Calculated properties

Calculations on Sc<sub>2</sub>CF<sub>2</sub> (space group P-3m1) with RPA@r²SCAN yield an enthalpy of formation of -2.62 eV per atom.
With LDA (VWN), we obtain for CeFeGe<sub>3</sub> (space group I4mm) (remark: doubtful: the average over energy may be far from the value at the Fermi level itself, and can even change the other way) a N(E) within ~0.2 eV of E<sub>F</sub> of 1.194 states/eV per atom.
Calculations on Ca<sub>3</sub>Ru<sub>2</sub>Au (space group P4/mmm) with MACE-MPA-0 (machine-learned potential) yield a G<sub>VRH</sub> of 13.60 GPa, a Young's modulus E in the Hill approximation of 36.79 GPa, a C<sub>11</sub> of 44.56 GPa, a C<sub>12</sub> of 42.10 GPa, a C<sub>13</sub> of 33.42 GPa and a C<sub>33</sub> of 72.29 GPa.
Calculations on La<sub>3</sub>Bi<sub>2</sub>S (space group Immm) with PBEsol yield a Θ<sub>D</sub> (elastic) of 214.9 K.
With LDA, we obtain for Pb<sub>6</sub>ZnS<sub>2</sub>Se<sub>5</sub> (space group R3m) an enthalpy of formation of -0.34 eV per atom.
With PBEsol, we obtain for ScGaAl3N5 (space group Imm2) an effective mass of electrons of 0.49 mₑ.
With r²SCAN, we obtain for 2H-ZnS (-1.2% strain applied along the [11-20] axis) a volume per atom of 19.5 A^3/atom. As measured, unstrained ZnS (P63mc) has a volume of 19.81 Å³/atom (diffraction).
Calculations on ZrVS<sub>3</sub>Te (space group P3m1) with r²SCAN+rVV10 yield a N(E) within ~0.2 eV of E<sub>F</sub> of 0.525 states/eV per atom, a spin polarization P close to the Fermi level of 71.84 % and a largest local spin magnetic moment μ<sub>spin</sub> of 1.402 μB.
With PBEsol, we obtain for NaBiTe<sub>2</sub> (space group R-3m) (remark: doubtful: it relaxed to a cell whose proportions differ from the given one's by over 8%) a mean high-frequency relative permittivity of 14.00 and a long-wavelength index of refraction (isotropic average) of 3.741.
Calculations on SrCuAgGeS<sub>3</sub>Se (space group P1) with AM05 yield a calculated band gap of 0.64 eV.
With SCAN+rVV10, we obtain for Ga<sub>3</sub>B<sub>2</sub>NP<sub>4</sub> (space group R3m) an enthalpy of formation of -0.24 eV per atom.
Calculations on BiAsSe (space group C2/m) (external pressure of 1 GPa) with LDA (remark: without LO-TO splitting) yield a highest-frequency Γ mode without LO–TO splitting of 207 cm⁻¹.
Calculations on TlBiO<sub>4</sub> (space group Cmmm) with SevenNet-0 (machine-learned potential) (remark: doubtful: the cells may differ in a second way, such as a distortion that only some of them made, so their differences needn't come from the stated change) yield a Γ-point frequency of the computational cell's topmost phonon branch of 568.0 cm⁻¹.
With PBEsol, we obtain for Nb3Te4 (space group P63/m) a calculated band gap of 0.00 eV. Experiment gives it a band gap of 0 eV (Nb3Te4 type, a metal, no gap).
With HSE06, we obtain for delta-AuSn (space group P63/mmc) (+1% uniaxial strain along [11-20]) (remark: doubtful: differences from other cells or methods may come from unequal k-meshes, smearings or other settings) a strain energy per atom of 0.561 meV atom⁻¹ and a σ<sub>uniaxial</sub> (tensile > 0) of 0.795 GPa.
Calculations on NiAl<sub>3</sub> (space group C2/m) with LDA yield a N(E) within ~0.2 eV of E<sub>F</sub> of 0.468 states/eV per atom and a mean Fermi speed of 6.721 10⁵ m/s.
With LDA, we obtain for Ta2Nb3CN4 (space group P3m1) a calculated band gap of 0.00 eV.
With HSE06, we obtain for Ba3SnTi2O9 (space group P-3m1) a volume per atom of 13.0 A^3/atom.
With MACE-MPA-0 (machine-learned potential), we obtain for Ir<sub>2</sub>RhAl<sub>3</sub> (space group Cmmm) a lowest zone-centre optic mode frequency (negative when imaginary) of 101.5 cm⁻¹.
Calculations on wurtzite CdSe (space group P63mc) (-1.5% uniaxial strain along [11-20]) with r²SCAN yield a calculated direct band gap of 1.057 eV. Experiment gives unstrained CdSe (P63mc) a band gap of 1.7 eV (bulk).
Calculations on YCrF<sub>6</sub> (space group Fm-3m) (using the YTiF<sub>6</sub> cell parameters) with r²SCAN yield an average nearest-neighbor distance ⟨d<sub>NN</sub>⟩ of 1.966 Å and a mean distance between the chromium site and the 6 closest atoms of 1.932 Å.
Calculations on Si<sub>2</sub>GeSSe<sub>5</sub> (space group P3m1) with r²SCAN yield an effective mass of electrons of 0.37 mₑ.
Calculations on KNS3 (space group R3m) with HSE06 yield an enthalpy of formation of 0.05 eV per atom.
With PBEsol, we obtain for m-LaNbO<sub>4</sub> (under uniaxial strain of +1.6% in the [001] direction, other dimensions fixed) a static dielectric constant ε<sub>0</sub> of 25.5. Experimentally, unstrained LaNbO4 (C2/c) has a static permittivity of 19.3 (ceramic, microwave frequency).
Calculations on Pb<sub>2</sub>CdSnSe<sub>4</sub> (space group R3m) (-0.8% strain applied along the [0001] axis) with r²SCAN yield a volume per atom of 27.2 A^3/atom.
Calculations on TiMoS3Se (space group Cm) (on the lattice of TiZrS3Se) with rVV10 yield a net magnetization of 0.33 Bohr magnetons per atom.
Calculations on TlCdRhBr<sub>6</sub> (space group P312) with PET-MAD-S 1.6 (machine-learned potential) (remark: without LO-TO splitting) yield a highest-frequency Γ mode without LO–TO splitting of 237 cm⁻¹.
Calculations on CdGa<sub>2</sub>O<sub>4</sub> (space group P-42m) (+2.4% biaxial (001) strain at constant perpendicular cell length) with r²SCAN+D4 yield a lowest zone-centre optic mode frequency (negative when imaginary) of 90.78 cm⁻¹, a mean high-frequency relative permittivity of 3.592 and a long-wavelength index of refraction (isotropic average) of 1.895.
Calculations on Li<sub>2</sub>Be<sub>2</sub>PBi (space group P4mm) with PBEsol yield a lowest zone-centre optic mode frequency (negative when imaginary) of 68.39 cm⁻¹.
Calculations on NbAuAg (space group Cmme) with LDA yield a N(E) within ~0.2 eV of E<sub>F</sub> of 0.391 states/eV per atom.
Calculations on SrCaCdGa (space group F-43m) with SevenNet-0 (machine-learned potential) yield a lowest zone-centre optic mode frequency (negative when imaginary) of 46.95 cm⁻¹.
Calculations on Al<sub>4</sub>BNP<sub>4</sub> (space group R3m) with HSE06 yield a calculated direct band gap of 1.242 eV and a m<sub>h</sub>* (harmonic average over directions) of 0.415 mₑ.